{"compound": "trigonal Na2PtC6N6", "space_group": "P-31m, trigonal", "method": "DFT-PBEsol", "atomic volume [A^3/atom]": 17.1}
{"compound": "B1 niobium monocarbide", "system": "under +3.38% shear between [110] and [001]", "method": "MS2", "E_strain [meV/atom]": 6.823, "stress in shear [GPa]": 5.907}
{"compound": "2H-molybdenum ditelluride", "system": "under +2.25% shear between [1-100] and [0001]", "method": "r2SCAN+rVV10", "mean NN distance [Å]": 2.719, "smallest first-neighbour distance of molybdenum [Å]": 2.719, "maximum distance from Mo to its first-shell neighbors [Å]": 2.723}
{"compound": "cubic CaZrIrAl", "space_group": "F-43m, cubic", "method": "DFT-r2SCAN", "heat of formation [eV/atom]": -0.56}
{"compound": "C4H7BrINS2", "space_group": "Cc", "experimental value": "volume 14.56 Å³/atom (293 K, diffraction)", "method": "DFT-PBEsol", "atomic volume [A^3/atom]": 14.4}
{"compound": "cubic helium", "space_group": "Im-3m, cubic", "system": "under an applied pressure of 1.5 GPa", "method": "HSE06+D3", "calculated electronic band gap [eV]": 20.62}
{"compound": "tetragonal ordered Hf0.5Ti0.5O2", "space_group": "P-421m, tetragonal", "system": "ε_biax = +0.5% in the (001) plane", "method": "PET-OMat-S (machine-learned potential)", "E_strain [meV/atom]": 0.601, "mean in-plane normal stress in the tension-positive convention [GPa]": 1.648}
{"compound": "tetragonal Fe5Si7", "space_group": "I4mm, tetragonal", "system": "-3% equibiaxial strain in (001), other strain components zero", "method": "DFT-r2SCAN", "net spin moment [μ_B/atom]": 0.42}
{"compound": "rhombohedral Ta2VFe3", "space_group": "R-3m, rhombohedral", "system": "ε_biax = +4.5% in the (0001) plane", "method": "SevenNet-0 (machine-learned potential)", "E_strain [meV/atom]": 39.74, "mean in-plane normal stress in the tension-positive convention [GPa]": 9.783}
{"compound": "hexagonal yttrium heptatantalate", "space_group": "P-6c2, hexagonal", "system": "ε_biax = +1.5% in the (0001) plane", "method": "DFT-r2SCAN", "softest optical mode frequency at q = 0 (negative if unstable) [cm-1]": 39.85, "direction-averaged optical dielectric constant": 5.072, "orientationally averaged refractive index in the long-wavelength limit": 2.252, "Δn (n_e − n_o)": 0.035}
{"compound": "hexagonal zirconium monosulfide", "space_group": "P63/mmc, hexagonal", "method": "DFT-PBEsol", "bulk modulus B [GPa]": 154}
{"compound": "monoclinic Ca4Au2S", "space_group": "P21/m, monoclinic", "method": "MACE-MPA-0 (machine-learned potential)", "atomic volume [A^3/atom]": 29.3}
{"compound": "zircon gadolinium vanadate", "system": "uniaxial [110] strain of +1.5%", "method": "DFT-PBEsol", "net spin moment [μ_B/atom]": 1.17}
{"compound": "Y2Al3BN6", "space_group": "R3", "method": "PET-OMat-S (machine-learned potential)", "remark": "without LO-TO splitting", "highest Γ-point phonon frequency [cm-1]": 1049}
{"compound": "tetragonal Hf6CuAuAl4", "space_group": "I4/mmm, tetragonal", "method": "DFT-PBEsol", "bulk modulus B [GPa]": 125}
{"compound": "orthorhombic CeCoSi2", "space_group": "Cmcm, orthorhombic", "method": "DFT-PBEsol", "calculated electronic band gap [eV]": 0.00}